Calculated properties

1. Al3B3P4As2 in Cm, In substituting for Al (site 1 of 3), 1 in 6: r2SCAN+rVV10 ΔE_sub 1.33 eV
2. SrAgAuSiTe3Se in P1: SG4 me* 0.58 m_0
3. HfPtPd2 in P4/mmm: PET-MAD-S 1.6 (machine-learned potential) heat of formation -0.98 eV atom⁻¹
4. CsCaInBr6 in P312: HSE heat of formation -1.68 eV atom⁻¹
5. indium nitride InN, Mn_In center, doped with 12.5% manganese: r²SCAN a-axis lattice constant 3.509 angstrom, c lattice constant 5.672 angstrom, average of the 4 shortest interatomic distances from the doping site 2.010 angstrom, relative variation of the volume per atom -2.990 %
6. AlB2-type ScZn₂, V_Sc× center, cell size N_atoms = 36: mBEEF density of states within about 0.4 eV of the Fermi energy 0.619 states/eV per atom
7. thallium chloride TlCl in Fm3̄m, cubic, (110) facet, film thickness 11.2 Å: r²SCAN surface energy σ 0.20 J/m²
8. iridium cobalt copper silicide IrCoCuSi in F4̄3m, cubic, V_Ir× center, cell size N_atoms = 32: GGA-PBEsol average outward movement of the atoms coordinating the defect site -0.320 angstrom, largest displacement magnitude among host-lattice atoms 0.677 angstrom
9. Pb4Cd3Te2SSe4 in Cm: GGA-PBEsol density 7.763 g/cm³, avg. NN distance rNN 2.818 angstrom, a-axis lattice constant 13.25 angstrom, lattice parameter b 6.055 angstrom, c lattice constant 9.572 angstrom, conventional unit-cell parameter β 99.78 deg
10. GaGeSb in R3̄m, rhombohedral: SevenNet-l3i5 (machine-learned potential) elastic stiffness c44 17.33 GPa, Hill-averaged Poisson ratio 0.320, Vickers hardness predicted by an empirical model 2.678 GPa, isotropic aggregate VP 3.549 km/s, speed of sound (shear waves, polycrystal) 1.828 km/s, Debye temperature from elastic constants 201.8 K
11. yttrium zinc silicide Y₂Zn₅Si in P2₁/m, monoclinic, Oᵢ× center, cell size N_atoms = 32: r²SCAN largest displacement magnitude among host-lattice atoms 0.358 angstrom
12. zirconium hafnium oxide Zr₃HfO₈ in Pmm2, orthorhombic, V_O× center (site 1 of 6), relative to the pure elements, supercell of 24 atoms: WC (remark: doubtful: it includes the strain energy of another functional's geometry) formation energy E_f 6.43 eV
13. Fe2CoNi in R3m, (11-20) surface, 3.7 Å film: EAM (force field) surface energy σ 1.94 J/m²
14. C in P6/mmm, neutral H interstitial, 72-atom cell: SCC-DFTB+LJ (tight binding) net spin magnetic moment per cell 1 μ_B, maximum local spin moment 0.895 μ_B
15. intermetallic SrMg₂Ag₂Sn₂ in R3̄m, rhombohedral, (101̄0) facet, film thickness 6.8 Å: LDA (remark: doubtful: it includes the strain energy of another functional's geometry) surface energy σ 1.14 J/m²
16. CaNi2O5 in Pmmn, (100) surface, 5.4 Å film: HSE (remark: doubtful: it includes the strain energy of another functional's geometry) surface energy σ 0.85 J/m²
17. Mg₂Pb₃S₄Se in R3̄m, rhombohedral: HSE heat of formation -0.90 eV atom⁻¹
18. Zr₈Al₂C₃N₃ in P3̄m1, trigonal, V_N× center (site 1 of 2), relative to the pure elements, supercell of 48 atoms: GGA-PBEsol formation energy E_f 3.49 eV
19. intermetallic Pd₈In, (110) surface slab, approximately 12 Å thick, {100} in cubic notation, with platinum replacing the outermost palladium: GGA-PBEsol (remark: doubtful) density of states within about 0.2 eV of the Fermi energy 1.310 states/eV per atom
20. indium gallium phosphide In₃GaP₄ in R3m, rhombohedral, Se_P center (site 4 of 8), on 1 of 24 sublattice sites: HSE computed max. energy gap near EF 1.070 eV, computed ε(lowest unoccupied) − ε(highest occupied) 0.000 eV; vs observed: In0.75Ga0.25P (P63mc): band gap 1.6 eV (nanostructure, 10 K, photoluminescence assigned to band-to-band emission)
21. manganese nickel germanide MnNi₄Ge in C2/m, monoclinic: PET-OMat-S (machine-learned potential) bulk modulus K 154 GPa
22. intermetallic Ag₄AuSn in C2/m, monoclinic: GGA-PBEsol reflectance at 589 nm 74.06 %, n at 589 nm 1.470, extinction coefficient κ (λ = 589 nm) 4.071, n at 193 nm 1.200, extinction coefficient κ (λ = 193 nm) 1.517
23. BaCdSeSO₈ in P1, triclinic: HSE computed band gap 5.49 eV
24. cadmium mercury oxide Cd₃HgO₄ in Pmmm, orthorhombic: r2SCAN+D3(BJ) (remark: doubtful: two programs disagree under rev-vdW-DF2) energy of mixing ΔE_mix (reference states: HgO and CdO, both in space group Pnma) 37.40 meV/atom